[r2SCAN+rVV10] SnInAg2 (#65), +1% (010) biaxial strain (remark: doubtful): D(E) averaged from about 0.2 eV below to about 0.2 eV above E_F = 0.292 states/eV per atom
[PET-OMat-S (machine-learned potential)] Nb2TaP3 (#44): G_VRH = 110.0 GPa, Young's modulus E in the Hill approximation = 276.6 GPa
[LDA (VWN)] HgPdMgLi (#216): calculated energy gap = 0.00 eV
[r2SCAN+rVV10] SnGeSSe (#6), +3% (001) biaxial strain: total energy per atom referenced to zero strain = 10.67 meV atom⁻¹, average in-plane stress (σ_xx + σ_yy)/2 (tensile > 0) = 2.162 GPa
[PET-OMat-S (machine-learned potential)] PbO (lead(II) oxide), 2D form, in-plane strain: +3%, biaxial: total energy per atom referenced to zero strain = 12.06 meV atom⁻¹, mean normal membrane stress (tension positive) = 1.458 N/m
[PBE+D3(BJ)] SrPbAsBr (Pmm2) (remark: doubtful): conduction-band effective mass = 0.74 m_e
[PBEsol] HfZr2TiO8 (I-4), +3% uniaxial strain along [001]: directionally averaged hole effective mass (harmonic mean) = 1.578 m_e, total energy per atom referenced to zero strain = 7.588 meV atom⁻¹, tension-positive uniaxial stress = 7.530 GPa
[PBE] tetragonal GeS2 (I-42d) (remark: doubtful: it relaxed to a cell whose proportions differ from the given one's by over 8%): calculated minimum direct band gap = 2.524 eV
[PBEsol] Al2FeCrGe2 (#115): average volume per atom = 14.5 A^3/atom
[PBEsol] Au2Al (P63/mmc): D(E) averaged from about 0.2 eV below to about 0.2 eV above E_F = 0.224 states/eV per atom
[LAK] MgSO4 (magnesium sulfate) (#63): calculated minimum direct band gap = 6.609 eV
[PBEsol+D3] Zn2PF (#187) (remark: doubtful): D(E) averaged from about 0.2 eV below to about 0.2 eV above E_F = 0.082 states/eV per atom
[LDA] Sn2Zn3Cu (#25): softest optical mode frequency at q = 0 (negative if unstable) = 39.90 cm^-1
[SevenNet-l3i5 (machine-learned potential)] Cu (copper): bulk modulus = 155 GPa [observed: bulk modulus 139 GPa (extrapolated to 0 K)]
[PBE] WSiC2 (#186), -1% (0001) biaxial strain: lattice constant a = 3.077 Å, unit-cell edge length c = 11.32 Å, mass per unit volume = 8.445 g cm⁻³, average nearest-neighbor distance = 1.930 Å, shortest center-to-vertex distance in the Si coordination polyhedron = 1.867 Å, longest Si bond length in the first coordination shell = 1.958 Å
[PET-OMat-S+D3(BJ) (machine-learned potential)] Hf3S5Se (#156): elastic tensor component C44 = 14.49 GPa, ν (Hill average) = 0.220
[MACE-MPA-0+D3(BJ) (machine-learned potential)] InRbH4 (#119): softest optical mode frequency at q = 0 (negative if unstable) = -140.6 cm^-1
[PBEsol+D3(BJ)] Na4SnS4 (sodium tetrathiostannate) (#114), +2% [110] uniaxial strain: directionally averaged hole effective mass (harmonic mean) = 1.062 m_e
[MEAM (force field)] Co7Mn (#123): average volume per atom = 11.1 A^3/atom
[PBEsol] cubic perovskite barium zirconate, +2.25% [001] uniaxial strain (remark: doubtful): directionally averaged hole effective mass (harmonic mean) = 1.221 m_e
[HSE06] sinoite (disilicon dinitride oxide): calculated energy gap = 6.45 eV
[LDA] PtFe4 (#139) (remark: doubtful: it includes the strain energy of another functional's geometry): formation energy from the elements = 0.01 eV per atom
[vdW-DF-C09] SnGe3 (#160), ε_biax = +1% in the (0001) plane, all other strains zero: D(E) averaged from about 0.2 eV below to about 0.2 eV above E_F = 0.062 states/eV per atom
[LDA] Ge4S2SeTe (#6) (remark: without LO-TO splitting): maximum zone-center phonon frequency (no LO-TO splitting) = 281 cm^-1
[PET-OMAD-S (machine-learned potential)] InBPAs (#156), -0.8% (10-10) biaxial strain: total energy per atom referenced to zero strain = 1.488 meV atom⁻¹, average in-plane stress (σ_xx + σ_yy)/2 (tensile > 0) = -1.516 GPa
[GFN1-xTB (tight binding)] spinel CdGa2O4 (Fd-3m), +1% biaxial strain in the (001) plane, other dimensions held: total energy per atom referenced to zero strain = 1.325 meV atom⁻¹, average in-plane stress (σ_xx + σ_yy)/2 (tensile > 0) = 1.687 GPa
[r2SCAN] SnSb (tin antimonide) (#191): lattice constant a = 3.248 Å, unit-cell edge length c = 6.161 Å, mass per unit volume = 7.093 g cm⁻³, average nearest-neighbor distance = 3.080 Å [observed: SnSb (phase not stated): density 6.94 g/cm³]
[MS2] MgCdZnSe3 (P3m1), on the lattice of MgCdZnS3: conduction-band effective mass = 0.16 m_e
[r2SCAN+rVV10] La2Co3 (Cmce), +0.8% uniaxial strain along [001]: D(E) averaged from about 0.2 eV below to about 0.2 eV above E_F = 0.879 states/eV per atom, degree of spin polarisation around E_F = -28.46 %, largest local magnetic moment (spin contribution) = 1.275 μB [observed: unstrained La2Co3 (Cmce): ordered moment 0.35 μB (powder, for Co, neutron diffraction)]
[PBEsol] WTaC2 (#166), ε_biax = -4.5% in the (10-10) plane, all other strains zero: D(E) averaged from about 0.2 eV below to about 0.2 eV above E_F = 0.334 states/eV per atom, ⟨v_F⟩ = 8.133 10⁵ m/s, total energy per atom referenced to zero strain = 132.2 meV atom⁻¹, average in-plane stress (σ_xx + σ_yy)/2 (tensile > 0) = -49.72 GPa
[PBE] AlAuMg (#216): D(E) averaged from about 0.2 eV below to about 0.2 eV above E_F = 0.409 states/eV per atom, ⟨v_F⟩ = 10.08 10⁵ m/s
[SevenNet-l3i5+D3(BJ) (machine-learned potential)] Cu2InGaO4 (P-6m2): bulk modulus = 149 GPa